First-principles data

compound & symmetry & case & experiment & functional & remark & result \\
\hline
(0001) β-trigermanium tetranitride surface & - & 4.7 Å thin film & - & DFT-PBE & - & EA 5.7 eV \\
Heusler FeCo2In & Fm-3m & Ni substituting for Co, 1 in 16 & - & DFT-PBEsol & doubtful: the average over energy may be far from the value at the Fermi level itself, and can even change the other way & electronic density of states near the Fermi level (within about 0.4 eV) 0.621 states/eV per atom; degree of spin polarisation around E$_{F}$ -34.11 % \\
dimagnesium silicide (Mg$_{2}$Si) & Fm-3m, No. 225 & - & band gap = 0.78 eV (0 K) & RPBE & - & calculated E$_{g}$ 0.2 eV \\
rutile-type zirconium(IV) oxide & - & - & ZrO2 (phase not stated): band gap = 5.7 eV (approximate) & DFT (LDA) & - & calculated E$_{g}$ 3.5 eV \\
molybdenum chromium boride (MoCrB$_{2}$) & I4$_{1}$md, No. 109 & (1 1 0) surface plane, 6.4 Å thin film & - & SevenNet-0 (machine-learned potential) & - & specific surface energy 2.5 J/m2 \\
dipotassium trisulfide (K$_{2}$S$_{3}$) & Cmc2$_{1}$, No. 36 & (1 0 0) surface plane, 3.6 Å thin film & - & revPBE & - & EA 2.7 eV \\
lanthanum lutetium yttrium oxide (La$_{2}$LuYO$_{6}$) & Pm, No. 6 & - & - & DFT-PBEsol & - & average nearest-neighbor distance around La (CN = 7) 2.507 Å; average nearest-neighbor distance around Lu (CN = 7) 2.341 Å \\
indium(II) selenide (InSe) & R3m, No. 160 & 2D slab, 1 monolayer & - & PBE+D3(BJ) & - & E$_{vac}$ − E$_{VBM}$ 6.0 eV \\
molybdenum mononitride (MoN) & P6$_{3}$/mmc, No. 194 & $\mathrm{O_{i}}^{×}$ center, in-plane strain: -0.8% biaxial, plane: (0001), cell size: 32 atoms, μ_Mo at the Mo-rich limit & - & DFT (r2SCAN) & - & formation enthalpy 3.0 eV \\
RuRhCoAl$_{3}$ intermetallic & Amm2, No. 38 & - & - & DFT (r2SCAN) & - & E$_{form}$ -0.8 eV per atom \\
simple cubic germanium & - & $\mathrm{Si_{Ge}}$ center, 1 of 32 replaced & - & BLYP & - & electronic density of states near the Fermi level (within about 0.4 eV) 0.453 states/eV per atom \\
ZrTaSnSe4S2 & - & sheet & - & MACE-MPA-0 (machine-learned potential) & - & E$_{form}$ -0.9 eV per atom \\
MgYAg intermetallic & P31m, No. 157 & - & - & rSCAN & - & electronic density of states near the Fermi level (within about 0.4 eV) 0.806 states/eV per atom \\
GeSi3C4 & P3m1 & B substituting for C (site 1 of 4), 1 in 16 & - & DFT (LDA) & doubtful: it includes the strain energy of another functional's geometry & ΔE$_{sub}$ 2.0 eV \\
TaMo & - & (100) film, about 10 Å thick, with W for the outermost Ta & - & vdW-DF-cx & doubtful & degree of spin polarisation around E$_{F}$ -7.79 %; largest single-site spin moment (m$_{max}$) 0.387 μB \\
ZrTa2C3 & Pmmn & (010) surface, 4.6 Å film & - & MACE-MPA-0 (machine-learned potential) & - & specific surface energy 2.0 J/m2 \\
W$_{3}$GeSi$_{5}$ & Fmm2, No. 42 & - & - & r2SCAN+SOC & doubtful & electronic density of states near the Fermi level (within about 0.2 eV) 0.074 states/eV per atom \\
Mg$_{2}$PBr & R3m, No. 160 & - & - & hybrid DFT (HSE06) & - & calculated largest energy gap near the Fermi level 1.190 eV; calculated gap between the highest occupied and lowest unoccupied levels 1.190 eV \\
LaPd2Sb2 & P4/nmm & (100) surface, 9.2 Å film & - & DFT (LDA) & - & electronic density of states near the Fermi level (within about 0.2 eV) 0.518 states/eV per atom \\
AlCl₃ & C2/m, no. 12 & - & a = 5.914, b = 10.234, c = 6.148 Å (diffraction structure refinement, on the paper's own axes), density = 2.48 g/cm³ (298 K) & r2SCAN+D3(BJ) & - & cell parameter a 5.912 Å; lattice constant b 10.23 Å; unit-cell parameter c 6.111 Å; density 2.524 g/cm^3; mean NN distance 2.317 Å; angle β between the conventional lattice vectors a and c 108.4 ° \\
beryllium zinc oxide (BeZnO$_{2}$) & Cm, No. 8 & - & - & MACE-MPA-0 (machine-learned potential) & - & mean atomic volume 9 Å³ per atom \\
gallium scandium aluminum oxide (Ga$_{2}$ScAlO$_{6}$) & P1, No. 1 & - & - & DFT-PBEsol & - & mean atomic volume 11 Å³ per atom \\
niobium hemicarbide (Nb$_{2}$C) & - & film, in (10-10) orientation,, t ≈ 8 Å, outermost Nb atoms replaced with Ta & - & DFT-PBEsol & - & electronic density of states near the Fermi level (within about 0.2 eV) 0.940 states/eV per atom \\
orthorhombic Cu$_{2}$MnGeS$_{4}$ & - & - & - & DFT-PBE & - & total magnetic moment per atom 0.6 μB/atom \\
Mg2Pb & Fm-3m & - & - & DFT-PBE & - & calculated E$_{g}$ 0.0 eV \\
VPtNi intermetallic & Imm2, No. 44 & - & - & DFT-PBE & - & electronic density of states near the Fermi level (within about 0.2 eV) 0.838 states/eV per atom; mean magnitude of the group velocity on the Fermi surface 3.463 10⁵ m/s \\
scandium aluminum oxide (ScAl$_{3}$O$_{6}$) & R3, No. 146 & $\mathrm{Vac_{Al}}^{×}$ center (site 2 of 3), cell size N$_{atoms}$ = 40 & - & DFT-PBEsol & - & net spin magnetic moment per cell 2.999 μB; largest single-site spin moment (m$_{max}$) 0.327 μB \\
AgIn intermetallic & C2/m, No. 12 & - & - & DFT-PBEsol & - & mean atomic volume 20 Å³ per atom \\
boron nitride (BN) & P-6m2, No. 187 & 2D slab, 5 monolayers & BN (cubic, F-43m): electron affinity = -0.3 eV & DFT (r2SCAN) & - & EA 1.1 eV \\
L10 NiFe & - & - & NiFe (alloy, Fm-3m): ordered moment = 2.6 μB (for Fe, neutron diffuse scattering) & DFT (r2SCAN) & - & electronic density of states near the Fermi level (within about 0.2 eV) 0.622 states/eV per atom; mean magnitude of the group velocity on the Fermi surface 4.997 10⁵ m/s; degree of spin polarisation around E$_{F}$ -53.80 %; largest single-site spin moment (m$_{max}$) 2.968 μB \\
In$_{2}$Ga$_{2}$STe$_{3}$ & P3m1, No. 156 & $\mathrm{Pb_{In}}$ center (next to 1 In and 3 Te), 1 of 8 replaced & - & PBEsol+D3(BJ) & doubtful: the moment doesn't fit the electron count, so bands are partly filled on this k-mesh & net spin magnetic moment per cell 0.687 μB; largest single-site spin moment (m$_{max}$) 0.161 μB \\
Fe$_{3}$Ni$_{2}$ intermetallic & R-3m, No. 166 & (0001) surface plane, 4.0 Å thin film & - & DFT (r2SCAN) & - & WF 4.5 eV \\